Calculated properties

Within r²SCAN, tetragonal PdO (space group P4<sub>2</sub>/mmc, no. 131) is found to have a hyperbolic bandwidth of 0.00 eV, a CIELAB chroma C*<sub>ab</sub> of 4, a color coordinate L* of 69, a color coordinate a* of -3, a b* value of -3 and a solar absorptivity of a planar surface of 63 %.
OsLuSrH<sub>7</sub> (space group P3m1, no. 156) was studied in r²SCAN, where its heat of formation equals -0.60 eV/atom.
ScPSO7 (space group P1) was studied in r²SCAN, where its ρ equals 2.90 g/cm3, its energy relative to competing phases equals 43 meV/atom and its cohesive energy per atom equals 5.42 eV/atom.
Within r²SCAN, Pr<sub>4</sub>O<sub>4</sub>Se<sub>3</sub> (space group Amm2, no. 38) is found to have a static dielectric constant κ of 20.8.
Within r2SCAN+rVV10, harmonic, CdK<sub>2</sub>Rb<sub>2</sub>P<sub>2</sub> (space group R-3m, no. 166) is found to have a maximum phonon frequency (r2SCAN) of 377 cm-1, a frequency of the most unstable phonon mode from r2SCAN (negative, or 0 if all modes are stable) of 0 cm-1, a lowest zone-centre optical mode frequency calculated with r2SCAN (negative if imaginary) of 44 cm-1, a mean vibration frequency of potassium atoms with the r²SCAN meta-GGA of 99 cm-1, a square root of the one-axis MSD of potassium atoms at 0 K calculated with the r²SCAN functional of 0.0704 Å and a potassium mean force constant ⟨F⟩ calculated with r2SCAN of 24 N/m.
Within r²SCAN, In<sub>2</sub>PdSr (space group Cmcm, no. 63) is found to have a ρ of 7.12 g/cm3, an energy relative to competing phases of -36 meV/atom, a cohesive energy per atom of 3.37 eV/atom and a total density of states (TDOS) at E<sub>F</sub> of 0.40 per eV per atom.
Ta<sub>2</sub>MgBaO<sub>6</sub> (space group Fm-3m, no. 225) was studied in r2SCAN, from the optical spectrum, where its ħω_p (Drude) equals 5.03 eV.
Within Boltzmann equation in r2SCAN, ThRb<sub>2</sub>O<sub>3</sub> (space group C2/m, no. 12) (temperature: 300) is found to have a r²SCAN-calculated mean κ<sub>ph</sub> at 300 K of 1.44 W m⁻¹ K⁻¹.
Within HSE06 with spin-orbit coupling, Ga<sub>2</sub>MgSb<sub>2</sub>Te (space group P6<sub>3</sub>/mmc, no. 194) is found to have a bandgap calculated using HSE06 with SOC of 0.00 eV, an E<sub>inv</sub> (HSE06, negative for inverted bands) of -0.43 eV and a topologically nontrivial band gap calculated with HSE06 of 0.00 eV.
Within vdW-DF-cx, pilsenite (Bi<sub>4</sub>Te<sub>3</sub>) is found to have a calculated VBM–CBM gap of 0.00 eV.
Within r²SCAN, AlYSi (space group P-6m2, no. 187) is found to have a heat of formation of -0.66 eV/atom.
Within r2SCAN+rVV10, averaged at 300 K, AlTeI (space group Pnnm) is found to have an avg. m<sub>h</sub>* of 0.94 m0.
Within an optimally tuned hybrid with spin-orbit coupling, NaNbO<sub>4</sub>H<sub>2</sub> (space group Pc, no. 7) is found to have a calculated VBM–CBM gap of 5.91 eV.
TiWS5 (space group Pmn21) was studied in r2SCAN+rVV10, where its energy relative to competing phases equals 31 meV/atom.
Within r2SCAN+rVV10, YBi2O4I (space group P4/mmm) is found to have an average volume per atom of 18.2 Å³/atom. Experimentally, YBi2O4I (P4/mmm) has a volume of 18.14 Å³/atom (diffraction).
ScRh6Ir (space group Fm-3m) was studied in r²SCAN, where its hyperbolic bandwidth equals 0.00 eV, its CIELAB chroma C*<sub>ab</sub> equals 7, its color coordinate L* equals 91, its color coordinate a* equals -2, its b* value equals 7 and its minimum ħω_p over polarizations equals 7.14 eV.